Simulation summary

formula & space group & system & expt. & method & result \\
\hline
BaCaMgAu$_{2}$ & I$\bar{4}$m2 & Cd at the Mg position, substitution level 1/5 & - & HSE06 & density of states within about 0.4 eV of the Fermi level 0.522 states/eV per atom \\
Cr2Mn3Al & P4/mmm & - & - & r²SCAN & bulk modulus 251 GPa \\
ordered Ca$_{5}$N$_{2}$Se$_{0.5}$S$_{1.5}$ & P1 & - & - & GGA-PBEsol & shear modulus (Hill average) 32.91 GPa; Young's modulus (Hill average) 84.16 GPa; highest zone-centre vibration of the computed cell 448.6 cm⁻¹; energy of mixing from Ca5N2Se2 and Ca5N2S2 in the C2/m structure 1.380 meV/atom; Poisson's ratio (Hill average) 0.279; longitudinal speed of sound in a polycrystal 6.121 km/s \\
Zr$_{6}$VSb$_{2}$ & P31m & neutral Zr vacancy (11-fold site), 27-atom supercell, referenced to the pure elements & - & PET-MAD-S 1.6 (machine-learned potential) & defect formation energy 2.76 eV \\
KNaTeBr$_{6}$ & P312 & - & - & HSE06 & theoretical widest gap near the Fermi level 3.276 eV; theoretical gap between filled and empty levels 3.276 eV \\
TaS$_{3}$ & P2$_{1}$/m & - & TaS3 (C2/m): volume 19.46 Å³/atom (293 K, diffraction) & r2SCAN+D3(BJ) & volume 18.6 Å³ per atom \\
AgAlO$_{2}$ & P6$_{3}$/mmc & - & - & HSE06 & theoretical smallest direct gap 4.180 eV \\
CdHg$_{3}$Mg$_{2}$O$_{6}$ & P1 & - & - & HSE06 & theoretical band gap 1.15 eV \\